First-principles data

PBEsol gives AgTlSnCl5F (P1) (remark: doubtful) a mean electron mass of 1.60 m_e.

r²SCAN predicts that InGa2AsSb2 (P3m1) (-4.5% biaxial strain in the (10-10) plane) (remark: without LO-TO splitting) has a top optical phonon of 237 cm-1.

MACE-MPA-0 (machine-learned potential) gives scheelite-type erbium orthovanadate a volume of 12.1 Å³/atom. In the lab, ErVO4 (I41/amd) shows a volume of 13.17 Å³/atom (diffraction).

HISS predicts that KAg₂ (Imma) has a lowest optical phonon at the zone centre (negative if imaginary) of 42.49 cm⁻¹.